DFT results

When CaSn2S3 [P-3m1] (fixed CaSn2Se3 cell) is calculated with PET-MAD-S 1.6 (machine-learned potential), the lowest optical phonon at the zone centre (negative if imaginary) is -71.83 cm⁻¹.

We ran r2SCAN on KZn4P3 [R-3m] and found that its lattice constant a is 4.015 Å, its lattice constant c is 34.24 Å, its density is 4.101 g/cm³ and its mean distance to the nearest neighbour is 2.492 Å. Measurements on it find a = 4.045, c = 34.184 Å (200 K, diffraction).